First-principles data

According to PW91, MnNiAl2 (space group P4/mmm) has a DOS near E_F (about ±0.2 eV) of 0.453 states/eV per atom, an average v_F of 4.392 10⁵ m/s, a spin polarization ratio near the Fermi energy of -22.31 % and a maximum atom-resolved spin moment of 2.185 μ_B.
According to GGA-PBEsol, La3AlGe (space group Pm-3m) has a ν (Hill average) of 0.277, a longitudinal sound speed in the polycrystalline material of 3.923 km/s, a transverse sound velocity v_t of the polycrystalline aggregate of 2.180 km/s and a Debye characteristic temperature from elastic data of 218.9 K.
At the DFT-LDA level, wurtzite InAs shows a V/N of 27.3 A^3/atom. Experiment gives InAs (F-43m) a volume of 27.79 Å³/atom (diffraction).
According to GGA-PBE, TiTaRe2 (space group Pmmm) has a DOS near E_F (about ±0.2 eV) of 0.507 states/eV per atom and an average v_F of 5.900 10⁵ m/s.
According to GLLB-SC, YGa2AlN4 (space group Pm) has a calculated min. direct gap of 3.638 eV.
At the DFT-LDA level, ordered TiTa0.5Nb0.5N2 (space group R3m) ((0001)-plane biaxial strain: -1.6%) shows a DOS near E_F (about ±0.2 eV) of 0.427 states/eV per atom.
According to GGA-PBE, ScSr2TaO6 (space group Pmm2) ([100] axis strained by +1.5%, remaining dimensions unchanged) (remark: doubtful) has a largest Ta–ligand distance in the first coordination shell of 2.101 Å.
According to PET-OMAD-S (machine-learned potential), ordered Ga0.5Al0.5P (space group P-4m2) (under biaxial strain of +2% in the (001) plane, other dimensions fixed) has an energy difference ΔE with respect to the unstrained lattice of 8.766 meV per atom and a direction-averaged in-plane stress σ_ip (positive for tension) of 3.329 GPa.
At the GGA-PBE level, LaIn2Sn (space group P4/mmm) (keeping the LaSnPb2 lattice) shows a bulk modulus B_0 of 36 GPa.
At the PBE+U level, CoTa2O6 (space group P4_2/mnm) shows a maximum atom-resolved spin moment of 2.730 μ_B.
According to MACE-MPA-0 (machine-learned potential), TiSi3O8 (space group C2) (at 9 GPa) has a V/N of 11.8 A^3/atom.
According to HSE06@PBE, a sheet of WMoS2Se2 (+0.75% biaxial strain in its plane) has an ionisation energy of 5.65 eV.